DFT results

Si2S3 (R-3) by r²SCAN+rVV10 → electron effective mass 0.60 electron masses
(101)-oriented Al₅TaTi₄ surface (P4/mmm), 8.3 Å thin film by AM05 → work function 3.40 eV
Ca2Pd2Ag (Immm) by OFR2 (remark: doubtful: it includes the strain energy of another functional's geometry) → formation energy -0.56 eV per atom
CoFe₃Mn, thin film exposing the (010) face, slab thickness of about 8 Å, indexed in the ordered cell, Mn atoms nearest the surface replaced with Ni by HSE (remark: doubtful) → work function 4.78 eV
Ga₂Rh₂Ge (P-3m1), substitutional Al on the Ga site, 1 out of 12 by HISS → density of states within about 0.4 eV of the Fermi level 0.332 states/eV per atom
Al₅Zn₂Ba (Immm) by GGA-PBEsol → elastic Debye temperature 381.4 K
rock-salt MgTe by vdW-DF-cx → bulk modulus 49 GPa
PdMgSrGe₂ (I-4m2) by HSE (remark: doubtful: it includes the strain energy of another functional's geometry) → formation energy -0.65 eV per atom
SiP (R3m) by rVV10 → volume 20.9 Å³ per atom; vs measured: SiP (Cmc21): volume = 20.64 Å³/atom (293 K, diffraction)
CaY4Rh5 (P4/mmm), (110) surface, 7.2 Å film by HSE12s → density of states within about 0.2 eV of the Fermi level 0.579 states/eV per atom
Sc2AsTe (P63/mmc), (11-20) surface, 3.9 Å film by HSE12 → theoretical band gap 0.00 eV
Sn₂NaKCl₆ (R3), neutral Na-on-Sn antisite (6-fold site), simulation box of 30 atoms by HISS → theoretical widest gap near the Fermi level 2.427 eV, theoretical gap between filled and empty levels 1.137 eV, net spin moment of the cell 1 μB, largest spin moment on one atom 0.311 μB
Al₂CaSrO₅ (Cm) by GGA-PBEsol (remark: doubtful) → hole mass (harmonic mean over directions) 1.349 m_e
IrCrTiHf (I4/mmm) by GGA-PBEsol → Poisson's ratio (Hill average) 0.312, longitudinal speed of sound in a polycrystal 4.742 km/s, transverse speed of sound in a polycrystal 2.481 km/s, elastic Debye temperature 333.7 K
CsGaBr4 (Pnma), neutral Ga vacancy, 24-atom cell by r²SCAN → net spin moment of the cell 1 μB, largest spin moment on one atom 0.328 μB
Cu₂SiS₃ (Cmc2₁), substitutional Ag on the Cu site, 1 out of 12 by HSE → theoretical widest gap near the Fermi level 2.509 eV, theoretical gap between filled and empty levels 2.509 eV; vs measured: undoped Cu2SiS3 (Cc): band gap = 2.56 eV (powder)
ScCaSb (I4/mmm) by GGA-PBEsol → density of states within about 0.2 eV of the Fermi level 1.193 states/eV per atom, shear modulus (Hill average) 30.23 GPa, Young's modulus (Hill average) 76.09 GPa, elastic constant C11 87.24 GPa, elastic constant C12 31.47 GPa, elastic constant C13 33.39 GPa
Al₃IrTi₂ (P6₃/mmc), neutral Ir-on-Ti antisite, simulation box of 36 atoms by SOGGA → density of states within about 0.4 eV of the Fermi level 0.828 states/eV per atom, net spin moment of the cell 0.006 μB, largest spin moment on one atom 0.001 μB
Pt₄NiRh₃Ag (Fmm2) by GGA-PBEsol → density of states within about 0.4 eV of the Fermi level 1.524 states/eV per atom, spin polarisation near the Fermi level -10.36 %, largest spin moment on one atom 0.718 μB, energy of mixing from AgRh3Pt5 and AgRh3Ni5 in the Fmm2 structure -6.364 meV/atom
ε-TiO, substitutional Na on the Ti site (6-fold site), 1 out of 18 by r²SCAN+SOC → density of states within about 0.4 eV of the Fermi level 0.219 states/eV per atom
AlScY₆N₈ (P2/m), neutral Sc-on-Y antisite (site 4 of 4), simulation box of 32 atoms by r²SCAN → theoretical widest gap near the Fermi level 0.624 eV, theoretical gap between filled and empty levels 0.624 eV
MnKCl₃ (P2₁/m) by HSE (remark: not the ground state) → magnetic moment 1.00 μB per atom
InIr₇ (Fm-3m), neutral In monovacancy, In-rich limit, 32-atom supercell by r²SCAN (remark: doubtful) → formation energy 1.29 eV
Zn₃Ca₂Ge (Pmc2₁) by r²SCAN+SOC (remark: doubtful: it includes the strain energy of another functional's geometry) → formation energy -0.45 eV per atom